Mn2Ta2O9 (P1) was studied in r2SCAN+U, where its maximum magnetic moment on an individual atom equals 2.58 μ_B, its magnetisation μ0M equals 0.00 T and its energy by which FM order is favored over the best competing order equals -1 meV per magnetic atom. Fe2P-type barium iodide was studied in HSE, where its calculated smallest direct gap equals 3.88 eV. Within r2SCAN+U, monoclinic RbMn6As7O24 (P2_1/m) is found to have a calculated band gap of 2.29 eV. Within r2SCAN+U, monoclinic CsCr2F6 (C2/m) is found to have a calculated density of 4.04 g/cc and a formation energy with respect to competing phases of -2 meV/atom. orthorhombic K2PtP2 (Cmcm) was studied in GGA-PBE, where its calculated density equals 4.08 g/cc and its cohesive energy equals 3.40 eV/atom. trigonal BaGaSiH (P3m1) was studied in r²SCAN, where its volume equals 20.8 Å³ per atom. Experimentally, it has a volume of 21.11 Å³/atom (diffraction). orthorhombic Al2SiCN2 (Cmc2_1) was studied in HSE, where its calculated band gap equals 4.46 eV. monoclinic NbMo4Si3 (C2/m) was studied in GGA-PBE, where its magnetic moment per atom equals 0.00 μB/atom. Within r²SCAN, SrPd2AuZn2 (Cmmm) is found to have a calculated density of 9.29 g/cc, a cohesive energy of 3.35 eV/atom and a N(EF) of 0.374 per eV per atom. cubic LuRu2In (Fm-3m) was studied in r²SCAN, where its calculated band gap equals 0.00 eV. Within HSE, layered perovskite potassium tetrafluoronickelate(II) is found to have a calculated smallest direct gap of 6.40 eV. Within r²SCAN, tetragonal SiOBr2 (P-4) is found to have a magnetic moment per atom of 0.00 μB/atom. rhombohedral KErTe2 (R-3m) was studied in r2SCAN+rVV10, where its formation energy per atom equals -1.63 eV/atom. Within r²SCAN, tetragonal Li2Mn2OTe2 (I4/mmm) is found to have a maximum magnetic moment on an individual atom of 3.98 μ_B, a magnetisation μ0M of 0.00 T and an energy by which FM order is favored over the best competing order of -132 meV per magnetic atom. Within r²SCAN, monoclinic Ra2BaTeO6 (C2/m) is found to have a volume of 17.6 Å³ per atom. rhombohedral HoSI (R-3m) was studied in GGA-PBE, where its formation energy per atom equals -1.79 eV/atom.